Q: What does DFT (r2SCAN) give for orthorhombic SrCoAl$_{2}$ (No. 63)?
A: The volume is 20.8 Å³/atom.

Task: estimate the DFT (r2SCAN) result for Hf3NbCN2 (Imm2).
Answer: volume 13.1 Å³/atom

Task: estimate the DFT (PBEsol) result for monoclinic Cd$_{3}$S$_{2}$Te (No. 8) (Cm order) (remark: doubtful: it relaxed to a cell whose proportions differ from the given one's by over 8%).
Answer: volume 27.7 Å³/atom

Task: estimate the PET-MAD-S 1.6 (machine-learned potential) result for trigonal Cd$_{5}$MgSSe$_{5}$ (No. 156).
Answer: volume 27.8 Å³/atom

Task: estimate the DFT (PBEsol) result for Pb2Hg3SSe4 (R3m) (remark: doubtful: the cells may differ in a second way, such as a distortion that only some of them made, so their differences needn't come from the stated change).
Answer: volume 28.6 Å³/atom

Q: What does DFT (PBEsol) give for orthorhombic Hg$_{2}$Cd$_{3}$Se$_{4}$Te (No. 44) (+2% biaxial strain in the (100) plane) (remark: doubtful: it relaxed to a cell whose proportions differ from the given one's by over 8%)?
A: The volume is 30.3 Å³/atom.

Task: estimate the DFT (LDA) result for monoclinic C$_{6}$H$_{10}$F$_{6}$N$_{2}$Si (No. 13) (at 4 GPa).
Answer: volume 7.7 Å³/atom
Measurements on C6H10F6N2Si (P2/c) at ambient pressure find a volume of 9.40 Å³/atom (100 K, diffraction).

Q: What does r2SCAN+D3(BJ) give for Sb3AsSe3 (R-3m)?
A: The volume is 26.9 Å³/atom.

Q: What does DFT (r2SCAN) give for orthorhombic K$_{4}$Li$_{2}$AlGaP$_{4}$ (No. 23) (at 4 GPa)?
A: The volume is 20.9 Å³/atom.

Task: estimate the DFT (PBEsol) result for tetragonal K$_{2}$ZrI$_{4}$Br$_{2}$ (No. 87).
Answer: volume 38.2 Å³/atom

Task: estimate the HISS result for CaTiBr5 (C2/c).
Answer: volume 31.8 Å³/atom

Task: estimate the DFT (PBEsol) result for CsZnCdBO3Cl2 (R3).
Answer: volume 24.4 Å³/atom

Q: What does SOGGA give for rhombohedral Sr$_{2}$SiGeH$_{12}$ (No. 166)?
A: The volume is 9.6 Å³/atom.

Q: What does DFT (r2SCAN) give for cubic Mg$_{6}$TiS$_{8}$ (No. 225)?
A: The volume is 18.4 Å³/atom.

Task: estimate the hybrid DFT (HSE06) result for cubic CsSbN$_{2}$ (No. 227) (remark: doubtful: two programs disagree under PBEsol).
Answer: volume 21.8 Å³/atom

Q: What does MACE-MPA-0 (machine-learned potential) give for tetragonal Ti$_{2}$Fe$_{2}$In (No. 127)?
A: The volume is 14.9 Å³/atom.

Q: What does DFT (r2SCAN) give for trigonal Ca$_{2}$TeF$_{2}$ (No. 164)?
A: The volume is 20.9 Å³/atom.

Task: estimate the DFT (r2SCAN) result for orthorhombic Mg$_{2}$MnSe$_{3}$ (No. 44) (spins parallel).
Answer: volume 26.0 Å³/atom

Task: estimate the DFT (r2SCAN) result for ZrSi2 (Cmcm).
Answer: volume 16.8 Å³/atom
In the lab, it shows a volume of 16.71 Å³/atom (diffraction).

Q: What does DFT (r2SCAN) give for Al5GaSb5As (P1)?
A: The volume is 28.2 Å³/atom.

Task: estimate the BEEF-vdW result for orthorhombic TaCoNi (No. 63).
Answer: volume 13.2 Å³/atom

Task: estimate the EAM (force field) result for L12 TiPd$_{3}$.
Answer: volume 15.7 Å³/atom
Experiment gives it a volume of 13.94 Å³/atom (diffraction).

Task: estimate the DFT (PBEsol) result for tetragonal VCrFe$_{4}$Pt$_{18}$ (No. 139) (-2.4% biaxial strain in the (001) plane) (remark: not the ground state).
Answer: volume 14.1 Å³/atom

Task: estimate the DFT (PBEsol) result for orthorhombic CoRhPtNi (No. 47).
Answer: volume 12.6 Å³/atom